Calculated properties

## Ge$_3$SiC$_2$ [No. 156]
DFT-LDA results
volume: 15.0 Å³/atom

## In2GaSb2As [P3m1]
DFT (PBEsol) results
volume: 30.5 Å³/atom

## Au$_2$BaSe$_2$ [No. 139]
PBE+D3 results
volume: 24.0 Å³/atom

## Sn2SiGeO8 [Imm2]
rigid-ion Morse (force field) results
volume: 10.4 Å³/atom

## ZnSe
DFT (PBEsol) results
volume: 22.4 Å³/atom
experimental value: volume = 22.76 Å³/atom (diffraction)

## InAuO$_2$ [No. 99]
DFT-LDA results
volume: 13.1 Å³/atom

## AlInSb$_2$ [No. 115]
DFT (PBE) results
volume: 33.5 Å³/atom

## InBPAs [No. 6]
DFT (PBEsol) results
volume: 18.8 Å³/atom

## TaS [No. 187]
r2SCAN meta-GGA results
volume: 15.4 Å³/atom

## Na2CaNI [P4/mmm], -3% uniaxial strain along [100]
DFT (PBE) results
volume: 22.9 Å³/atom

## Zn$_6$CdCaS$_8$ [No. 111]
r2SCAN meta-GGA results
volume: 21.5 Å³/atom

## Mg [No. 229]
PBE+D3(BJ) results
volume: 22.4 Å³/atom
experimental value: Mg (P63/mmc): volume = 23.79 Å³/atom (diffraction)

## HfZr3Si4 [Pm]
DFT (PBEsol) results
volume: 17.1 Å³/atom

## ZrSnSe4 [P2/m]
PBE+D3(BJ) results
volume: 25.2 Å³/atom

## ZrTi$_2$VN$_4$ [No. 10]
PET-OMat-S (machine-learned potential) results
volume: 10.1 Å³/atom

## VTiTa$_2$C$_4$ [No. 10], -2% isotropic strain within the (010) plane
PET-OMAD-S (machine-learned potential) results
volume: 9.9 Å³/atom

## epsilon-InSe [P-6m2]
PBE+D3(BJ) results
volume: 29.3 Å³/atom

## CuZnO2 [P-4m2], +3% biaxial strain in the (001) plane
DFT-LDA results
volume: 11.1 Å³/atom

## NbTaTiN$_3$ [No. 5]
r2SCAN meta-GGA results
volume: 10.3 Å³/atom

## Ag2CuPb [P-6m2], at 4 GPa
DFT (PBE) results
volume: 19.0 Å³/atom

## wurtzite InAs [No. 186]
MACE-MPA-0+D3(BJ) (machine-learned potential) results
volume: 28.8 Å³/atom
experimental value: InAs (F-43m): volume = 27.79 Å³/atom (diffraction)

## Al3B2As5 [R3m]
DFT (PBEsol) results
volume: 19.1 Å³/atom

## Li$_2$SeO [No. 187]
DFT (PBE) results
volume: 14.1 Å³/atom

## Al$_2$GaSb$_3$ [No. 119], +1% strain applied along the [001] axis
MACE-MPA-0 (machine-learned potential) results
volume: 29.9 Å³/atom

## NbGaCGe [No. 156]
DFT (PBE) results
volume: 17.5 Å³/atom

## ZrHf$_2$Ge$_3$N$_8$ [No. 1]
DFT (PBEsol) results
volume: 12.4 Å³/atom

## wurtzite MgTe [P63mc]
DFT (PBE) results
volume: 34.4 Å³/atom
experimental value: volume = 32.42 Å³/atom (diffraction)

## B2 KBr
r2SCAN meta-GGA results
volume: 31.4 Å³/atom
experimental value: KBr (Fm-3m): volume = 35.94 Å³/atom (diffraction)

## K2AuF4 [C2/m], started as P2/c
DFT (PBEsol) results
volume: 17.3 Å³/atom

## Zr3TiSi4 [Pm]
DFT (PBEsol) results
volume: 16.6 Å³/atom

## ZrGeSi$_2$O$_8$ [No. 12], P = 6 GPa
PET-OMat-S (machine-learned potential) results
volume: 9.4 Å³/atom

## ZrTi5 [P-6m2]
EAM (force field) results
volume: 18.8 Å³/atom